Simulation summary

At the GGA-PBEsol level, Ta3Y2S6 (R32) (cell parameters taken from Ta3In2S6) shows a density of states within about 0.4 eV of the Fermi level of 0.564 states/eV per atom.

When URe2 (Cmcm) is measured, the volume is 18.12 Å³/atom (diffraction). According to r2SCAN meta-GGA, URe2 (Cmcm) has a volume of 18 Å³/atom.

At the r²SCAN+rVV10 level, NbMoSeTe3 (P-6m2) (-1.5% [1-100] uniaxial strain) shows a lattice constant a of 3.524 Å, a lattice constant c of 27.59 Å, a density of 7.214 g/cm³, a mean distance to the nearest neighbour of 2.702 Å, a shortest distance from Nb to its first shell of neighbours of 2.611 Å and a longest distance from Nb to its first shell of neighbours of 2.782 Å.

At the GGA-PBEsol level, CoNi2In3 (P-3m1) shows a bulk modulus of 138 GPa.

According to MACE-MPA-0 (machine-learned potential), Sc4RhAu2Ga (R-3m) has an elastic constant C44 of 29.27 GPa, a Poisson's ratio (Hill average) of 0.322, a longitudinal speed of sound in a polycrystal of 4.016 km/s, a transverse speed of sound in a polycrystal of 2.056 km/s and an elastic Debye temperature of 257.4 K.

At the GGA-PBEsol level, zinc telluride (P63mc) (under biaxial strain of +2% in the (0001) plane, other dimensions fixed) shows an energy relative to the unstrained cell of 7.193 meV/atom and a mean in-plane stress, positive in tension of 2.250 GPa.

At the DFT-LDA level, Sr4CrFeO6 (C2/m) (+1.6% strain along [001], no Poisson relaxation) shows a largest spin moment on one atom of 3.342 μB.

Experiment gives unstrained GaP (zincblende, F-43m) an electronic permittivity of 9 (298 K) and a refractive index of 3.36 (300 K). According to GGA-PBEsol, gallium phosphide (R-3m) (under +3% shear between [11-20] and [1-100]) (remark: doubtful) has a mean electronic relative permittivity of 12.66 and a long-wavelength refractive index (mean over directions) of 3.558.

At the DFT-LDA level, W2MoNi (Fm-3m) (on the lattice of Ti2MoNi) shows a largest spin moment on one atom of 0.000 μB.

According to GFN1-xTB (tight binding), Ti3S5Se (R3) (remark: doubtful: it relaxed to a cell whose proportions differ from the given one's by over 8%) has a density of states within about 0.2 eV of the Fermi level of 1.864 states/eV per atom, an elastic constant C11 of 109.3 GPa, an elastic constant C12 of 24.09 GPa, an elastic constant C13 of 23.53 GPa, an elastic constant C33 of 76.87 GPa and an elastic constant C44 of -2.30 GPa.

At the r2SCAN meta-GGA level, MgZnSSe (P2/m) (at 9 GPa) shows a volume of 17 Å³/atom.

At the rigid-ion Morse (force field) level, Zn2SiO4-V (Imma) (+3% biaxial strain in the (001) plane, other dimensions held) shows an energy relative to the unstrained cell of 20.70 meV/atom and a mean in-plane stress, positive in tension of 10.38 GPa.